Calculated properties

trigonal strontium stannate (P3m1, #156), on the lattice of SrCeO3 by PBEsol (remark: doubtful) → D(E) averaged from about 0.2 eV below to about 0.2 eV above E_F 0.026 states/eV per atom
monoclinic Pd2Se3S (P21, #4), -1% uniaxial strain along [010] by rev-vdW-DF2 (remark: doubtful) → D(E) averaged from about 0.4 eV below to about 0.4 eV above E_F 0.188 states/eV per atom
monoclinic HfZr2N3 (hafnium zirconium nitride) (C2/m, #12) by PBE → theoretical density 9.300 g/cm3, nearest-neighbor distance averaged over all atoms 2.272 angstrom
Mn3Co2NiGe6 (Cmmm) by PET-OMat-S (machine-learned potential) → incompressibility 146 GPa
rhombohedral NaMg2BO3F2 (R32, #155), at 5 GPa by PBEsol → calculated band gap 4.22 eV
cubic CdNi3O4 (cadmium nickel oxide) (Pm-3m, #221), +0.5% uniaxial strain along [111] by PBEsol (remark: doubtful) → magnetization M 0.19 μB/atom
Ag4BN2Cl (P4/mmm) by MACE-MPA-0 (machine-learned potential) (remark: without LO-TO splitting) → maximum zone-center phonon frequency (no LO-TO splitting) 1508 cm^-1
trigonal MgZnO2 (magnesium zinc oxide) (P3m1, #156), +0.5% biaxial strain in the (0001) plane by rigid-ion Morse (force field) → cell volume per atom 11.9 A^3/atom
α-HgI2 (P42/nmc), -2.4% biaxial strain in the (001) plane by vdW-DF-cx (remark: doubtful: it relaxed to a cell whose proportions differ from the given one's by over 8%) → cell volume per atom 37.0 A^3/atom [experiment: unstrained HgI2 (P42/nmc): volume = 39.46 Å³/atom (diffraction)]
tetragonal Co2ZrSi2 (cobalt zirconium silicide) (I4/mmm, #139) by PBE → D(E) averaged from about 0.2 eV below to about 0.2 eV above E_F 0.525 states/eV per atom
cubic VZn3 intermetallic (Pm-3m, #221) by PBE → D(E) averaged from about 0.2 eV below to about 0.2 eV above E_F 0.510 states/eV per atom, mean Fermi speed 3.547 10⁵ m/s, direction-averaged ω_p 3.834 eV, orientation-averaged ρλ product 14.62 10⁻¹⁶ Ω m²
monoclinic InGaAl2S6 (indium gallium aluminum sulfide) (Pm, #6) by PBE+D3(BJ) → hole effective mass (harmonic mean over directions) 0.963 m_0
orthorhombic WMoO6 (tungsten molybdenum oxide) (Amm2, #38) by PBEsol (remark: doubtful) → hole effective mass (harmonic mean over directions) 1.750 m_0
monoclinic VW2MoSi8 (vanadium tungsten molybdenum silicide) (P2/m, #10) by WC → D(E) averaged from about 0.4 eV below to about 0.4 eV above E_F 0.251 states/eV per atom
Pb2MgMoO6 (Fm-3m) by LAK (remark: doubtful: it includes the strain energy of another functional's geometry) → total-energy difference E − E_I4/m 2.22 meV atom⁻¹
trigonal ZrTa2C3 (zirconium tantalum carbide) (P-3m1, #164), +1.6% uniaxial strain along [0001] by r2SCAN → average transverse strain -0.381 %